DFT results

| Crystal | Space group | System | Method | Remark | Result | experimental value |
|---|---|---|---|---|---|---|
| WZn3N4 | I-42m, tetragonal | - | LDA | doubtful | effective mass of electrons 0.62 m0 | - |
| GaIn3Sb4 | Amm2, orthorhombic | - | PBEsol | - | formation energy from the elements -0.07 eV per atom | - |
| VBaPO6 | P312, trigonal | - | MS1 | - | effective mass of electrons 1.61 m0 | - |
| MgGeS2 | P63mc, hexagonal | - | r2SCAN+rVV10 | - | formation energy from the elements -0.85 eV per atom | - |
| AlLuY2O | P4/mmm, tetragonal | - | HSE06 | - | elastic tensor component C33 183.9 GPa; elastic tensor component C44 59.50 GPa; Poisson's ratio from the Hill-averaged bulk and shear moduli 0.234; polycrystalline longitudinal sound velocity 5.035 km/s; transverse sound velocity v_t of the polycrystalline aggregate 2.965 km/s; Debye temperature from elastic constants 356.9 K | - |
| Ga2NiRh3 | Cmmm, orthorhombic | - | PBEsol+SOC | - | electronic DOS in a window of about ±0.2 eV centered on the Fermi energy 0.905 states/eV per atom; max. atomic spin moment m_s 0.498 Bohr magnetons; magnitude of the largest atomic orbital magnetic moment 0.051 Bohr magnetons | - |
| TlAgI2 | I4/mcm, tetragonal | under 1 GPa | HSE06 | - | volume 33.4 Å³/atom | TlAgI2 (I4/mcm) at ambient pressure: volume = 33.30 Å³/atom (diffraction) |
| PbCdF6 | R-3, rhombohedral | +3% biaxial strain in (0001), no Poisson relaxation | PBEsol | without LO-TO splitting | ω_max(Γ) 522 1/cm | - |
| NaPt3B | P6/mmm | - | HSE06 | - | formation energy from the elements -0.54 eV per atom | - |
| Cs3FBr2 | P-3m1, trigonal | - | rSCAN | doubtful: it includes the strain energy of another functional's geometry | formation energy from the elements -2.28 eV per atom | - |
| HgNaSbS4 | I-4, tetragonal | - | PBEsol | - | calculated electronic band gap 1.56 eV | - |
| MgZnHfTiN4 | P2/m | - | HSE06 | - | calculated electronic band gap 1.84 eV | - |